monoclinic V2O5 (P2_1/c, monoclinic), atomically thin sheet, 1-layer
functional: r2SCAN+rVV10
theoretical electronic band gap: 2.7 eV
measured: bulk V2O5 (Pmmn): optical gap 2.31 eV (powder, diffuse reflectance)